DFT results

With r2SCAN+D4+SOC, we obtain for rhombohedral Sb2Te3 (R-3m) (+3.6% shear strain between [11-20] and [0001]) (remark: doubtful: the gap is so narrow that the bands may be crossed or inverted) a calculated smallest direct gap of 0.104 eV.

With HSE06, we obtain for Pb$_3$Sn$_2$Se$_2$Te$_3$ (R3m, #160) (uniaxial [1$\bar{1}$00] strain of -0.8%) a calculated smallest direct gap of 0.586 eV.

With HSE06, we obtain for AlBiTe$_3$ (P2$_1$/m, #11) (in the unit cell of BiSbTe$_3$) a calculated smallest direct gap of 0.942 eV.

When unstrained In2ZnS4 (R3m) is measured, the band gap is 2.86 eV (single crystal, optical absorption at room temperature). With DD-RSH-CAM, we obtain for rhombohedral In$_2$ZnS$_4$ ((0001) plane strained biaxially by +0.5%) a calculated smallest direct gap of 1.512 eV.